Simulation summary

Formula, Space group, Case, Functional, Remark, Result, experimental value
monoclinic NaLa₂CsTe₄, "P2/m, monoclinic", using the NaLa₂TlTe₄ cell parameters, HSE06, -, calculated minimum direct energy gap 2.058 eV, -
tetragonal CsMg₄Sb₃, "P4/mmm, tetragonal", -, vdW-DF3-opt1, -, calculated minimum direct energy gap 1.009 eV, -
chalcopyrite CuBS₂, -, +1.5% uniaxial strain parallel to [001], DD-RSH-CAM, -, calculated minimum direct energy gap 3.182 eV, "unstrained CuBS2 (I-42d): band gap = 3.61 eV (powder, UV-Vis diffuse reflectance)"
Au2Ga2Se3Te, C2, -, HSE06, -, calculated minimum direct energy gap 0.971 eV, -
orthorhombic AuAlO₂, "Pna2₁, orthorhombic", -, r²SCAN+D3(BJ), -, calculated minimum direct energy gap 2.317 eV, -
trigonal B₄N₂PAs, "P3m1, trigonal", at p = 6 GPa, HISS, doubtful, calculated minimum direct energy gap 1.304 eV, -
orthorhombic Cs₄Au₂SbP, "Amm2, orthorhombic", -, LDA, -, calculated minimum direct energy gap 0.947 eV, -
Cd3ZnS3Te, Pm, +0.5% biaxial strain in the (010) plane, MN15-L, -, calculated minimum direct energy gap 1.195 eV, -
cubic CsRbZnTe, "F4̄3m, cubic", -, HSE06, -, calculated minimum direct energy gap 2.593 eV, -
tetragonal Cs₂CdO₂, "I4/mmm, tetragonal", using the Rb₂CdO₂ cell parameters, mBEEF, -, calculated minimum direct energy gap 2.433 eV, -
tetragonal CaPbSe₂, "P4/mmm, tetragonal", -, HSE06, -, calculated minimum direct energy gap 1.104 eV, -
ScBiO2I2, P4mm, -, r²SCAN+rVV10, -, calculated minimum direct energy gap 2.773 eV, -
orthorhombic CdHg₂ZnTeS₃, "Amm2, orthorhombic", shear strain of +4.5% between the [010] and [001] directions, HSE06, -, calculated minimum direct energy gap 0.885 eV; E_strained − E_unstrained 4.987 meV atom⁻¹; τ 1.335 GPa, -
orthorhombic YBiOS₂, "Ima2, orthorhombic", -, DSH, -, calculated minimum direct energy gap 2.462 eV, -
wurtzite GaN, P63mc, -1.2% uniaxial strain along [1-100], PBEsol, -, calculated minimum direct energy gap 1.882 eV, unstrained GaN (P63mc): band gap = 3.34 eV
rhombohedral In₃Al₂P₂As₃, "R3m, rhombohedral", using the In₃Ga₂P₂As₃ cell parameters, PBEsol0, -, calculated minimum direct energy gap 2.121 eV, -
RbGeH3, R3m, -, HLE17, -, calculated minimum direct energy gap 2.797 eV, -
monoclinic N₂S₃O₂, "C2/c, monoclinic", at p = 6 GPa, LDA, -, calculated minimum direct energy gap 1.038 eV, -
orthorhombic Cs₂AgTaSe₄, "Fddd, orthorhombic", "[010] axis strained by +2%, remaining dimensions unchanged", r2SCAN, -, calculated minimum direct energy gap 2.542 eV, -
LaAlF6, Fm-3m, -, HSE06, -, calculated minimum direct energy gap 9.277 eV, -
monoclinic ZnTeO₄, "P2/c, monoclinic", using the ZnWO₄ cell parameters, HISS, -, calculated minimum direct energy gap 4.502 eV, -
rhombohedral BaTiO₃, -, "biaxially strained by +3% in the (101̄0) plane, cell otherwise fixed", HSE06, -, calculated minimum direct energy gap 4.633 eV, "unstrained BaTiO3 (P4mm): smallest direct gap = 3.05 eV (298 K, optical absorption)"
cubic LiYNiSi, "F4̄3m, cubic", -, PBEsol, -, calculated minimum direct energy gap 1.069 eV, -
chalcopyrite-type CuPN₂, -, -, LDA, -, calculated minimum direct energy gap 2.072 eV, -
HfZr2PbO8, I-42m, -, HSE06, -, calculated minimum direct energy gap 3.640 eV, -
tetragonal Mg₂CdZnO₄, "P4̄m2, tetragonal", -, r2SCAN, -, calculated minimum direct energy gap 1.840 eV, -
Ga2Al3P4As, Imm2, -1.2% biaxial strain in the (010) plane, HSE06, -, calculated minimum direct energy gap 2.131 eV, -
GaB2NP2, P3m1, -, HSEsol, -, calculated minimum direct energy gap 1.883 eV, -
cubic YPdAs, "F4̄3m, cubic", -, M06, -, calculated minimum direct energy gap 1.586 eV, -
rhombohedral ZnSe, "R3m, rhombohedral", biaxially strained by +1% in the (0001) plane, HSE06, -, calculated minimum direct energy gap 2.276 eV; E_strained − E_unstrained 1.832 meV atom⁻¹; avg. in-plane stress (+ = tension) 1.248 GPa, "unstrained ZnSe (cubic, F-43m): band gap = 2.8 eV"
NaLiCuPS4, I-4, -0.8% biaxial strain in the (001) plane, PBEsol, -, calculated minimum direct energy gap 2.118 eV, -
rhombohedral Li₂MgZnH₆, "R3, rhombohedral", at p = 6 GPa, HSE06, -, calculated minimum direct energy gap 4.328 eV, -